Task: estimate the MACE-MPA-0 (machine-learned potential) result for monoclinic Cu2ZnGeSTe3 (Cm) (+2.4% equibiaxial strain in (001)).
Answer: strain-induced change in total energy 4.919 meV per atom and average of the two in-plane principal stresses (tension taken as positive) 1.230 GPa

Q: What does DFT-r2SCAN give for trigonal Ti5Mo intermetallic (P-3m1)?
A: The density of states N(E) averaged over approximately EF ± 0.2 eV is 1.807 states/eV per atom.

Task: estimate the PET-MAD-S 1.6 (machine-learned potential) result for tetragonal Cs2NbCl4I2 (I4/mmm).
Answer: E_form -1.73 eV per atom

Task: estimate the N12-SX result for tetragonal CuPS3 (P42/mnm).
Answer: calculated energy band gap 2.39 eV
Experiment gives it a band gap of 2.2 eV (298 K, UV-vis diffuse reflectance).

Q: What does PBEsol+D3 give for trigonal SrGaSiH (P3m1) (+2.4% equibiaxial strain in (10-10)) (remark: doubtful: the gap is so narrow that the bands may be crossed or inverted)?
A: The calculated energy band gap is 0.12 eV.

Task: estimate the DFT-r2SCAN result for tetragonal rhenium germanide (Re8Ge) (I4/mmm).
Answer: crystallographic density Dx 19.43 g cm⁻³, average nearest-neighbor distance 2.648 Å, lattice parameter a 8.256 Å, length of lattice vector c 3.917 Å and mean distance between the rhenium site and the 12 closest atoms 2.751 Å

Q: What does HISS give for C13H10N4O5 (C2) (-1.5% biaxial strain in the (010) plane) (remark: doubtful)?
A: The hole eff. mass (directional harmonic avg.) is 3.618 m₀.

Task: estimate the optB88-vdW result for monoclinic C7H3F2N (P21/m) (pressurized to 6 GPa).
Answer: hole eff. mass (directional harmonic avg.) 2.198 m₀

Task: estimate the DFT-PBEsol result for tetragonal calcium zirconium oxide (Ca4Zr3O10) (I4/mmm).
Answer: E_form -3.17 eV per atom

Q: What does optPBE-vdW give for tetragonal WIn2OF5 (I4mm) (pressurized to 6 GPa)?
A: The density of states N(E) averaged over approximately EF ± 0.2 eV is 0.606 states/eV per atom.

Task: estimate the r²SCAN+D4 result for triclinic C10H16N2Se2 (P-1) (pressurized to 1 GPa).
Answer: hole eff. mass (directional harmonic avg.) 1.825 m₀

Task: estimate the r²SCAN+D4 result for triclinic C18H4F4N4Te4 (P-1) (remark: doubtful).
Answer: ε∞ (isotropic average) 4.600 and mean long-wavelength refractive index 2.145

Task: estimate the TM result for rhombohedral vanadium boride (VB3) (R-3m).
Answer: E_form -0.55 eV per atom

Q: What does DFT-PBEsol give for tetragonal CoCuAuNi2 intermetallic (P4mm) (+1.6% equibiaxial strain in (001))?
A: The density of states N(E) averaged over approximately EF ± 0.2 eV is 0.979 states/eV per atom, the spin polarization ratio near the Fermi energy is -58.12 %, the highest spin moment of any atom is 1.809 μ_B, the strain-induced change in total energy is 1.996 meV per atom and the average of the two in-plane principal stresses (tension taken as positive) is 1.368 GPa.

Task: estimate the DFT-HSE06 result for orthorhombic InAl3SbAs3 (Pmm2).
Answer: E_form -0.46 eV per atom

Q: What does DFT (LDA) give for rhombohedral barium oxide (Ba4O3) (R-3m) (pressurized to 4 GPa)?
A: The density of states N(E) averaged over approximately EF ± 0.2 eV is 0.376 states/eV per atom.

Q: What does r²SCAN+rVV10 give for trigonal Pt5SSe4Te5 (P3m1)?
A: The E_form is -0.41 eV per atom.

Q: What does DFT (LDA) give for TiW2Al6 (C222)?
A: The density of states N(E) averaged over approximately EF ± 0.2 eV is 0.799 states/eV per atom.

Task: estimate the r²SCAN+D3(BJ) result for monoclinic C6H7NO3 (P21/m) (remark: doubtful).
Answer: hole eff. mass (directional harmonic avg.) 2.623 m₀

Q: What does DFT-HSE06 give for SrCaAu2Ga2 (P-3m1) (-2% uniaxial strain along [0001])?
A: The calculated energy band gap is 0.00 eV.

Task: estimate the DFT-r2SCAN result for trigonal RbLiGeF6 (P312) (ε_biax = +3% in the (11-20) plane, all other strains zero).
Answer: strong-absorption edge at α = 10 × 10⁴ cm⁻¹ 7.913 eV, optical reflectivity at a wavelength of 589 nm 2.395 %, refractive index at a wavelength of 589 nm 1.366, optical extinction coefficient at a wavelength of 589 nm 0.000, refractive index at a wavelength of 193 nm 1.459 and optical extinction coefficient at a wavelength of 193 nm 0.000

Task: estimate the optPBE-vdW result for rhombohedral rubidium nickel fluoride (RbNiF6) (R-3m).
Answer: E_form -1.82 eV per atom

Q: What does DFT-PBEsol give for tetragonal BaMgAg2Al intermetallic (I-4m2)?
A: The lowest q = 0 optical phonon frequency ν_opt (minus sign if imaginary) is 79.14 cm⁻¹.

Task: estimate the PBEsol+U result for tetragonal silver neptunium oxide (Ag4NpO5) (I4/m).
Answer: density of states N(E) averaged over approximately EF ± 0.2 eV 0.108 states/eV per atom